Calculated properties

At the mBJ level, TiSi2O6 in C2 shows a computed smallest direct gap of 5.160 eV. According to optB88-vdW, TiNbC2 in P4/mmm (+4.5% biaxial strain parallel to (001)) has a density of states within about 0.2 eV of the Fermi level of 0.356 states/eV per atom and a mean Fermi velocity of 5.993 10⁵ m/s. At the PBE+D3(BJ) level, MoTiS4 in P-3m1 (+1.5% biaxial strain parallel to (0001)) shows a volume of 18.2 Å³ per atom. According to PET-OMAD-S (machine-learned potential), Heusler TiFe2Sn in Fm-3m (-1% biaxial strain parallel to (001)) has a volume of 13.1 Å³ per atom. In experiments on unstrained TiFe2Sn (Fm-3m), the volume is 14.01 Å³/atom (diffraction). According to PBE, Y2Al5BN8 in P3m1 (pressure: 6 GPa) has a change in volume of -3.485 %. According to PBEsol, LuTaO4 in Pmn21 has a mean electron effective mass of 0.98 electron masses. According to r2SCAN, NaCuTe in P4/nmm has a formation energy of -0.58 eV per atom. At the PBE level, NaZnCO3F in P-6m2 (pressure: 6 GPa) shows a mean electron effective mass of 0.43 electron masses. At the PBE level, cubic perovskite LaAlO3 (sheared by +2.25% between the [001] and [110] axes) (remark: without LO-TO splitting) shows a highest zone-center phonon frequency of 647 cm⁻¹. At the non-SCC DFTB (tight binding) level, SiO2 in P6322 (-0.75% biaxial strain parallel to (11-20)) shows a volume of 14.5 Å³ per atom. When unstrained SiO2 (P3221) is measured, the volume is 12.55 Å³/atom (diffraction). According to PBE, MgNiO2 in C2/m (remark: doubtful) has a net magnetic moment of 0.17 μB per atom. At the HSE06 level, In2GaAlSbAs3 in Pmm2 (-2% [010] uniaxial strain) shows a computed band gap of 0.90 eV.